First-principles data

Q: What does GGA-PBE give for W3Ti2 (C2/m)?
A: The density of electronic states g(E) within roughly 0.2 eV on either side of the Fermi level is 1.083 states/eV per atom.

Task: estimate the PET-MAD-S 1.6 (machine-learned potential) result for CaSO4 (No. 216) (-2% [111] uniaxial strain).
Answer: strain energy Es 0.414 meV per atom and uniaxial stress σ (positive in tension) -0.303 GPa

Task: estimate the LDA result for Pb5SSe2Te2 (No. 44) (remark: doubtful: the gap is so narrow that the bands may be crossed or inverted).
Answer: calculated direct gap Eg,dir 0.049 eV

Task: estimate the WC result for SrAl2HfO6 (No. 123).
Answer: hole eff. mass (directional harmonic avg.) 0.826 mₑ

Q: What does r²SCAN give for Ta2W2Mo3 (No. 12) (-2.4% isotropic strain within the (001) plane)?
A: The first-shell Ta bond distance (max.) is 2.866 angstrom and the relative change in the (001) interplanar spacing is 3.083 %.

Task: estimate the Tersoff (force field) result for SiC (No. 38) (+3% (001) biaxial strain, out-of-plane dimension fixed) (remark: doubtful: the result may have an error that comes from the set-up or the analysis; without LO-TO splitting).
Answer: maximum zone-center phonon frequency (no LO-TO splitting) 1528 cm^-1
Experimentally, unstrained SiC (3-layer polytype, F-43m) has a highest zone-centre phonon of 795 cm⁻¹ (Raman).

Task: estimate the r²SCAN result for ZnI2O6 (No. 4) (+0.75% isotropic strain within the (001) plane).
Answer: volume 14.9 A^3/atom

Task: estimate the GGA-PBEsol result for Ti2CoCu (No. 123).
Answer: density of electronic states g(E) within roughly 0.2 eV on either side of the Fermi level 1.268 states/eV per atom, spin polarization around the Fermi energy 3.53 % and largest on-site spin moment 0.600 μ_B

Task: estimate the LDA result for CuAu-I ordered InGaAs2 (P-4m2) (at 1.5 GPa).
Answer: calculated band gap 0.00 eV
When Ga0.5In0.5As (alloy, F-43m) at ambient pressure is measured, the band gap is 0.81 eV.

Task: estimate the GGA-PBE result for Ge3C (P-4m2).
Answer: volume 17.5 A^3/atom

Q: What does GGA-PBEsol give for KNa3In2Al2 (No. 115) (+0.5% [110] uniaxial strain)?
A: The volume is 24.1 A^3/atom.

Task: estimate the revPBE result for LiMgIn2 (No. 216).
Answer: density of electronic states g(E) within roughly 0.2 eV on either side of the Fermi level 0.511 states/eV per atom and mean carrier speed at the Fermi energy 9.476 10⁵ m/s

Q: What does LDA give for W2MoNbS8 (No. 187) (remark: doubtful: it includes the strain energy of another functional's geometry)?
A: The formation energy is -1.15 eV per atom.

Q: What does GGA-PBEsol give for ThAu (No. 63)?
A: The volume is 25.1 A^3/atom.

Q: What does TASK give for CaHgGeSe3 (No. 174)?
A: The average electron effective mass is 1.63 mₑ.

Task: estimate the HSE06@PBE result for MgZnO2 (No. 99) (+1.5% uniaxial deformation along [001], cell otherwise fixed).
Answer: calculated band gap 3.63 eV
In the lab, MgZnO2 (alloy, P63mc) shows a band gap of 4.5 eV (film).